DFT results

Task: estimate the hybrid DFT (HSE06) result for TiPI (space group P3m1).
Answer: calculated band-gap energy 1.24 eV

Q: What does rev-vdW-DF2 give for TaMoS$_3$Se (space group P3m1) (remark: doubtful)?
A: The density of states within about 0.4 eV of the Fermi energy is 0.347 states/eV per atom.

Q: What does DFT (PBEsol) give for the (100) surface of tetragonal YOF (space group P4/nmm) (7.6 Å film)?
A: The specific surface energy is 1.01 J m⁻².

Task: estimate the DFT (PBE) result for ScBS$_2$O (space group Cc).
Answer: mean atomic volume 15.1 Å3/atom

Q: What does DFT (PBE) give for a (101)-oriented surface of beta-molybdenum digermanide (space group I4/mmm) (d$_{slab}$ = 6.2 Å)?
A: The electron work function is 4.73 eV.

Q: What does DFT (PBEsol) give for Si replacing Al in G-phase MnAl$_{12}$ (on 1 of 24 sublattice sites)?
A: The density of states within about 0.4 eV of the Fermi energy is 0.305 states/eV per atom.

Task: estimate the DFT (PBE) result for Cu replacing Mg (site 1 of 4) in ordered Mg$_2$Ge$_{0.5}$Si$_{0.5}$O$_4$ (space group Ima2) (on 1 of 8 sublattice sites).
Answer: a-axis length 5.793 angstrom, b-axis length 8.559 angstrom, lattice constant c 11.65 angstrom, average of the 6 shortest interatomic distances from the doping site 2.123 angstrom and volume change per atom 0.651 %

Task: estimate the DFT (PBE) result for a nanosheet of tin disulfide (SnS$_2$).
Answer: ionization potential (IP) 6.82 eV

Task: estimate the AM05 result for AgCuIn4 (space group I422).
Answer: density of states within about 0.2 eV of the Fermi energy 0.388 states/eV per atom

Task: estimate the r2SCAN+rVV10 result for a neutral W vacancy (next to 6 S) in ordered W$_{0.5}$Mo$_{0.5}$S$_{1.25}$Se$_{0.75}$ (space group P3m1) (48-atom simulation cell).
Answer: average outward displacement of the defect's nearest neighbors 0.031 angstrom and maximum host-atom displacement 0.095 angstrom

Task: estimate the SevenNet-l3i5 (machine-learned potential) result for yttrium niobate (YNbO$_4$) (space group P2/c).
Answer: G$_{Hill}$ 59.13 GPa, Young's modulus (Voigt–Reuss–Hill average) 155.5 GPa, polycrystalline Poisson's ratio ν (Hill average) 0.315, v$_L$ (polycrystal) 6.383 km/s, S-wave velocity of the polycrystalline material 3.319 km/s and Debye temperature Θ$_D$ from the average sound velocity 474.3 K

Task: estimate the PBE+D3(BJ) result for a sheet of BiSbSeTe2 (space group R3m) (2 layers) (remark: doubtful).
Answer: ionization potential (IP) 4.64 eV

Task: estimate the DFT (PBEsol) result for Sb replacing Si (site 2 of 2) in ordered Ge$_{0.25}$Si$_{0.75}$O$_2$ (space group P$\bar{4}$) (on 1 of 6 sublattice sites).
Answer: calculated largest energy gap near the Fermi level 2.529 eV and calculated gap between the highest occupied and lowest unoccupied levels 0.294 eV

Experimentally, AlSb (zincblende, F-43m) has an electron affinity of 3.65 eV.
Q: What does SCAN give for a (10$\bar{1}$0)-oriented surface of wurtzite aluminum antimonide (space group P6$_3$mc) (d$_{slab}$ = 3.8 Å)?
A: The CBM depth below vacuum is 3.35 eV.

Q: What does DFT (PBE) give for a (11$\bar{2}$0)-oriented surface of PbSiGe$_2$ (space group R3m) (d$_{slab}$ = 8.5 Å)?
A: The specific surface energy is 0.57 J m⁻².

Task: estimate the MACE-MPA-0 (machine-learned potential) result for Si replacing Ga in Pt-Ga compound PtGa (space group P2$_1$3) (on 1 of 16 sublattice sites).
Answer: substitution energy E$_{sub}$ 0.30 eV

Q: What does DFT-LDA give for the copper gallium bromide CuGaBr$_4$ (space group C2/m) (remark: doubtful: it includes the strain energy of another functional's geometry)?
A: The heat of formation is -0.83 eV atom⁻¹.

Task: estimate the DFT-LDA result for a (010)-oriented surface of Ga$_3$AsSb$_2$ (space group Imm2) (d$_{slab}$ = 12.9 Å).
Answer: CBM depth below vacuum 4.36 eV

Task: estimate the DFT-LDA result for a (100)-oriented surface of ordered InP$_{0.4}$Sb$_{0.6}$ (space group Imm2) (d$_{slab}$ = 6.6 Å).
Answer: ionization potential (IP) 5.02 eV

Q: What does DFT (PBE) give for the vanadium molybdenum cobalt silicide VMo$_3$Co$_4$Si$_4$ (space group P$\bar{4}$3m)?
A: The magnetic moment is 0.15 μB per atom.

Q: What does DFT (PBE) give for Si substituting for Ga (6-fold site) in Mg2Ga3AlO8 (space group Imm2) (1 in 6) (remark: doubtful: it includes the strain energy of another functional's geometry)?
A: The substitution energy E$_{sub}$ is -0.07 eV.

Q: What does DFT (r2SCAN) give for a neutral Ga vacancy in AlGa2As3 (space group I-4m2) (54-atom cell, from the pure elements) (remark: doubtful: it includes the strain energy of another functional's geometry)?
A: The ΔE$_f$ is 3.95 eV.

Q: What does TPSS give for Hf replacing Sc (site 1 of 2) in ordered Sc$_{0.8}$In$_{0.2}$N (space group R$\bar{3}$m) (x_Hf = 8.33%)?
A: The calculated largest energy gap near the Fermi level is 0.458 eV and the calculated gap between the highest occupied and lowest unoccupied levels is 0.000 eV.

Task: estimate the HSE03 result for P replacing C (site 4 of 4) in TiSi$_3$C$_4$ (space group P3m1) (on 1 of 16 sublattice sites).
Answer: calculated largest energy gap near the Fermi level 1.435 eV and calculated gap between the highest occupied and lowest unoccupied levels 0.000 eV

Q: What does DFT (PBEsol) give for the (100) surface of Ba3LaAs2 (space group Immm) (9.3 Å film) (remark: doubtful)?
A: The density of states within about 0.2 eV of the Fermi energy is 0.726 states/eV per atom.

Q: What does DFT-LDA give for a (111)-oriented surface of alpha′-Ag$_3$In (space group Pm$\bar{3}$m) (d$_{slab}$ = 9.6 Å)?
A: The calculated band-gap energy is 0.00 eV.

In experiments on CrN (Fm-3m), the ordered moment is 2.4 μB (for Cr, in the orthorhombic phase below the Néel point, by neutron diffraction).
Q: What does PBE+D2 give for rock-salt chromium nitride (remark: not the ground state)?
A: The density of states within about 0.2 eV of the Fermi energy is 1.179 states/eV per atom, the average Fermi velocity is 2.225 10⁵ m/s, the spin polarisation of the electronic states near the Fermi level is 70.84 % and the maximum site-projected spin moment is 2.022 μ_B.

Q: What does DFT (PBEsol) give for the (001) surface of TiAl2 (space group I41/amd) (6.0 Å film)?
A: The electron work function is 4.32 eV.

Q: What does DFT-LDA give for the indium gallium aluminum arsenide In$_2$GaAl$_3$As$_6$ (space group C2/m)?
A: The a-axis length is 14.19 angstrom, the b-axis length is 3.760 angstrom and the lattice constant c is 9.092 angstrom.

Task: estimate the DFT (PBE) result for TiSiC$_2$ (space group P3m1).
Answer: compression modulus 180 GPa

Task: estimate the DFT (PBE) result for AgAuCd2Sb2 (space group P-4m2).
Answer: mixing energy relative to AuCdSb and AgCdSb in the F$\bar{4}$3m structure 2.042 meV/atom

Task: estimate the vdW-DF-cx result for the (100) surface of Ti4CN (space group I-4m2) (8.3 Å film).
Answer: density of states within about 0.2 eV of the Fermi energy 0.542 states/eV per atom